First-principles data

We ran vdW-DF3-opt1 on zinc-blende ZnSe (F-43m) (+3.6% shear strain between [110] and [001]) and found that its energy relative to the unstrained cell is 3.574 meV/atom and its shear stress is 1.405 GPa.
When ordered In₀.₅Al₀.₅N (P3m1) (-0.8% uniaxial strain along [1-100]) is calculated with DFT-HSE06, the calculated band gap is 2.06 eV. When In0.5Al0.5N (alloy, wurtzite, P63mc) is measured, the optical gap is 2.56 eV (film, sputtered on sapphire, degenerate n-type 10^20-10^21 cm-3, Burstein-Moss shifted).
We ran rigid-ion Morse (force field) on Sr₂CaO₃ (P3̄m1) and found that its lowest optical phonon at the zone centre (negative if imaginary) is 110.4 cm⁻¹.
When MgTe (F-43m) is calculated with AFQMC, the bulk modulus is 38 GPa.
When ScRhGaAl₄ (P4/mmm) is calculated with DFT-HSE06, the energy of formation is -0.75 eV/atom.
We ran DFT-PBEsol on In5GaP4Sb2 (P3m1) and found that its bulk modulus is 57 GPa.
When YTiAl (P4/nmm) (on the lattice of YHfAl) is calculated with DFT-PBEsol, the resistivity from phonons at 300 K (in the basal plane) is 101.8 μΩ cm, the resistivity from phonons at 300 K (along c) is 151.9 μΩ cm, the electron-phonon coupling constant λ is 0.526 and the electrons' mean free path at 300 K is 1.760 nm.
When Li₂GaBO₄ (I4̄) is calculated with DFT-r2SCAN, the lowest optical phonon at the zone centre (negative if imaginary) is 262.1 cm⁻¹, the mean electronic relative permittivity is 2.981, the long-wavelength refractive index (mean over directions) is 1.726 and the birefringence (extraordinary less ordinary index) is 0.043.
We ran r2SCAN+rVV10 on Pb₂Hg₂Zn₃Te₇ (R3m) (on the lattice of Cd2Hg2Zn3Te7) and found that its calculated band gap is 0.58 eV.
We ran DFT-PBEsol on ScCuS₂ (P4̄2₁m) (remark: doubtful) and found that its static permittivity is 22.7.
When SnPbGe₂ (P3m1) is calculated with rev-vdW-DF2, the elastic constant C33 is 74.95 GPa, the elastic constant C44 is 18.97 GPa, the Poisson's ratio (Hill average) is 0.264, the longitudinal speed of sound in a polycrystal is 3.308 km/s, the transverse speed of sound in a polycrystal is 1.874 km/s and the elastic Debye temperature is 195.0 K.
We ran DFT-r2SCAN on Hf₂Ru (P3̄m1) (remark: without LO-TO splitting) and found that its top optical phonon is 176 cm-1.
We ran DFT-PBEsol on Sr₂Ag (I4/mcm) (remark: without LO-TO splitting) and found that its top optical phonon is 119 cm-1.
When TaNi₂ (Fd3̄m) is calculated with DFT-HSE06, the volume is 12.6 Å³/atom. As measured, TaNi2 (I4/mmm) has a volume of 13.23 Å³/atom (diffraction).
When Co₂NiZnN (P4/mmm) is calculated with r2SCAN+rVV10, the volume is 10.3 Å³/atom.
We ran DFT-r2SCAN on RbLiMgS2 (I-4m2) (on the lattice of CsLiMgS2) and found that its mean distance to the nearest neighbour is 2.719 Å and its mean distance from the Rb site to its 20 nearest neighbours is 3.965 Å.